Simulation summary

When Cu2Pa4O11 (space group C2/c) is calculated with DFT (r2SCAN), the bulk modulus is 138 GPa. We ran r2SCAN+U on FeMn₂NaO₆ (space group P6₃/mcm, no. 193) and found that its formation energy is -1.8 eV/atom. As measured, CaTiSiO5 (C2/c) has a volume of 12.44 Å³/atom (diffraction). When calcium titanium silicate (space group C2/c, no. 15) is calculated with DFT (r2SCAN), the volume is 12 Å³/atom. When Ti₆ThCeO₁₆ (space group Cm, no. 8) is calculated with DFT (r2SCAN), the static dielectric constant is 43. We ran DFT (r2SCAN) on a RhRa₂H₆(331) slab (space group Fm-3m, no. 225) and found that its surface energy is 0.5 J/m2. We ran DFT (r2SCAN) on Os₆Sc₉Te₂ (space group P4mm, no. 99) and found that its theoretical band gap is 0.0 eV. When the (0001) surface of Pt2MoP7F24 (space group R3m) is calculated with r2SCAN+rVV10, the surface energy is 0.1 J/m2. When the (113) surface of BaCoGa6 (space group P4/mmm) (no spin) is calculated with DFT (PBEsol), the surface energy is 1.0 J/m2. We ran r2SCAN+rVV10 on ZnNiLi₂As₂ (space group P-4m2, no. 115) and found that its volume is 16 Å³/atom. When YLuGd₂Si₂O₁₀ (space group P-1, no. 2) is calculated with DFT (r2SCAN) (remark: the magnetic order is undecided), the net magnetic moment is 0.0 μB/atom. We ran DFT (r2SCAN) on Mn₂LiSi (space group F-43m, no. 216) and found that its net magnetic moment is 0.2 μB/atom. When CaY2ZrS6 (space group C2/m) is calculated with r2SCAN+rVV10, the volume is 25 Å³/atom. When the (102) surface of CuBe2GaTe4 (space group I-42m) is calculated with r2SCAN+rVV10, the ionization energy is 5.1 eV. When an Al₂WTi(101) slab (space group I4/mmm, no. 139) is calculated with DFT (r2SCAN), the surface energy is 2.2 J/m2. We ran hybrid DFT (HSE06) on RuZn₆Hg₁₀LiO₁₈ (space group P1, no. 1) and found that its theoretical band gap is 2.1 eV. We ran DFT (r2SCAN) on TiBa₂₅F₅₄ (space group P1, no. 1) and found that its net magnetic moment is 0.0 μB/atom. We ran DFT (r2SCAN) on RhPd₂Te₃ (space group Pnma, no. 62) and found that its shear modulus is 24 GPa and its Young's modulus is 68 GPa. When PdHf₂N (space group P4/nmm, no. 129) is calculated with DFT (r2SCAN), the net magnetic moment is 0.0 μB/atom. When Nb₃LaO₆ (space group P6₃/mcm, no. 193) is calculated with DFT (r2SCAN), the theoretical band gap is 1.6 eV. We ran DFT (r2SCAN) on Fe2Pt4Si (space group P4/mmm) and found that its volume is 15 Å³/atom. When GaZn₂MgLiO₅ (space group P2₁, no. 4) is calculated with DFT (r2SCAN), the formation energy is -2.1 eV/atom. We ran r2SCANh on PtCd₇Cu₁₆Si₈Te₈S₂₄ (space group Cm, no. 8) and found that its density is 4.98 g/cm³ and its energy above competing phases is 76 meV/atom. When a MoW₂Ta(100) slab (space group Pmma, no. 51) is calculated with DFT (r2SCAN), the work function is 4.7 eV. We ran DFT (r2SCAN) on a Bi₁₁MnO₂₉S₆F(10-1) slab (space group P1, no. 1) and found that its surface energy is 0.3 J/m2.